With r²SCAN+rVV10, we obtain for Na2Be3Al2F14 [P21, no. 4] a B of 27 GPa, a shear modulus G of 31 GPa and a tensile modulus of 68 GPa. With r²SCAN+rVV10, we obtain for Na4Al3Si3O12Cl [P-43n, no. 218] a B of 61 GPa, a shear modulus G of 30 GPa and a tensile modulus of 77 GPa. When Na4Al3Si3O12Cl (P-43n) is measured, the bulk modulus is 52 GPa (sodalite). With r²SCAN+rVV10, we obtain for Sc3AlO [Pm-3m, no. 221] a B of 112 GPa, a shear modulus G of 72 GPa and a tensile modulus of 178 GPa. With r²SCAN, we obtain for C40 NbSi2 [P6222, no. 180] a B of 184 GPa, a shear modulus G of 151 GPa and a tensile modulus of 356 GPa. Measurements on it find a bulk modulus of 191.5 GPa (single crystal, resonant ultrasound spectroscopy), a shear modulus of 153.2 GPa (single crystal, resonant ultrasound spectroscopy) and a Young's modulus of 362 GPa. With r²SCAN, we obtain for LaVTcB6 [Imm2, no. 44] a B of 233 GPa, a shear modulus G of 177 GPa and a tensile modulus of 424 GPa. Calculations on Ni3InN [Pm-3m, no. 221] with r²SCAN yield a B of 203 GPa, a shear modulus G of 72 GPa and a tensile modulus of 194 GPa. With r²SCAN, we obtain for Zr3CTe [Cmcm] a B of 132 GPa, a shear modulus G of 72 GPa and a tensile modulus of 182 GPa. Calculations on Li3WO3N [R3m, no. 160] with r²SCAN yield a B of 65 GPa, a shear modulus G of 39 GPa and a tensile modulus of 98 GPa. Calculations on NiCrF6 [R-3, no. 148] with r²SCAN+U yield a B of 37 GPa, a shear modulus G of 38 GPa and a tensile modulus of 85 GPa. With r²SCAN, we obtain for HfTaB4 [Immm, no. 71] a B of 286 GPa, a shear modulus G of 232 GPa and a tensile modulus of 548 GPa. Calculations on KTa(PO4)2 [C2/c, no. 15] with r²SCAN yield a B of 30 GPa, a shear modulus G of 24 GPa and a tensile modulus of 56 GPa. With r²SCAN+rVV10, we obtain for NaI [P63/mmc] a B of 19 GPa, a shear modulus G of 10 GPa and a tensile modulus of 26 GPa. Experiment gives NaI (Fm-3m) a bulk modulus of 14.9 GPa (single crystal, 298 K, from measured single-crystal elastic constants) and a Young's modulus of 22 GPa. Experiment gives NaI (NaCl structure, Fm-3m) a shear modulus of 8.59 GPa (polycrystal, 298 K, Voigt-Reuss-Hill average of single-crystal constants, from single-crystal elastic constants). Calculations on Li3MgPt2Ge2 [R3m, no. 160] with r²SCAN yield a B of 99 GPa, a shear modulus G of 41 GPa and a tensile modulus of 108 GPa. With r²SCAN, we obtain for AgZnAl [Pnma, no. 62] a B of 98 GPa, a shear modulus G of 57 GPa and a tensile modulus of 143 GPa. Calculations on CsCuO [Cmcm, no. 63] with r²SCAN+rVV10 yield a B of 24 GPa, a shear modulus G of 8 GPa and a tensile modulus of 21 GPa. Calculations on ZnHfF6 [R-3, no. 148] with r²SCAN yield a B of 14 GPa, a shear modulus G of 24 GPa and a tensile modulus of 45 GPa. Calculations on LuAgTe2 [P-421m, no. 113] with r²SCAN+rVV10 yield a B of 51 GPa, a shear modulus G of 25 GPa and a tensile modulus of 65 GPa. Calculations on MgTi2O3 [R-3m, no. 166] with r²SCAN yield a B of 223 GPa, a shear modulus G of 175 GPa and a tensile modulus of 416 GPa. Calculations on RbAu [I41/amd, no. 141] with r²SCAN yield a B of 23 GPa, a shear modulus G of 9 GPa and a tensile modulus of 24 GPa. With r²SCAN, we obtain for ZrNb3C4 [P-3m1] a B of 288 GPa, a shear modulus G of 170 GPa and a tensile modulus of 426 GPa. Calculations on YNiSi [P-6m2, no. 187] with r²SCAN yield a B of 112 GPa, a shear modulus G of 43 GPa and a tensile modulus of 114 GPa. With r²SCAN+rVV10, we obtain for KBr2Cl [P21/m, no. 11] a B of 15 GPa, a shear modulus G of 5 GPa and a tensile modulus of 14 GPa. With r²SCAN+rVV10, we obtain for Zn2GeSiN4 [Pc, no. 7] a B of 204 GPa, a shear modulus G of 114 GPa and a tensile modulus of 288 GPa. Calculations on Pt3Bi2Te2 [R-3m] with r²SCAN+rVV10 yield a B of 66 GPa, a shear modulus G of 26 GPa and a tensile modulus of 68 GPa.